Computed values

In experiments on Ge (Fd-3m), the volume is 22.63 Å³/atom (diffraction). When hexagonal-diamond Ge is calculated with DFT-PBE, the mean atomic volume is 24 Å³ per atom.
We ran DFT (LDA) on Ca4P2O (I4/mmm) (biaxially strained by +0.75% in the (110) plane) and found that its directionally averaged hole effective mass (harmonic mean) is 0.513 m₀, its strain energy is 0.944 meV per atom and its ⟨σ∥⟩ (tension positive) is 1.072 GPa.
We ran DFT-r2SCAN on LaNiSnH2 (P63/mmc) (ε_[0001] = -1.5%, uniaxial) and found that its mean atomic volume is 15 Å³ per atom.
When O3-NaCoO2 (ε_[1-100] = +3%, uniaxial) is calculated with WC (remark: doubtful), the directionally averaged hole effective mass (harmonic mean) is 4.484 m₀.
We ran PBE0@PBE on Cd4SSe3 (Cm) and found that its calculated smallest valence-to-conduction band gap at the same k-point is 2.222 eV.
We ran PET-OMAD-S (machine-learned potential) on Zr4SiC (Imma) and found that its E_f is -0.4 eV per atom.
When Sn5SSe4 (R-3m) is calculated with DFT-PBEsol, the mean atomic volume is 26 Å³ per atom.
We ran r²SCANh on MnNBr (P-6m2) (at 1 GPa) (remark: not the ground state) and found that its maximum site-projected spin moment is 4.493 μB.